crystal & space group & theory & result & observed \\
\hline
NaGe3P3 & Pmc21 & SCAN & volume 22.6 Å³ per atom & volume = 22.51 Å³/atom (93 K, diffraction) \\
yellow-phase cesium tin iodide & - & r2SCAN+rVV10 & lattice constant a 10.393 Å; b lattice parameter 4.711 Å; c 17.707 Å & a = 10.35, b = 4.763, c = 17.684 Å (300 K, diffraction, on the paper's own axes) \\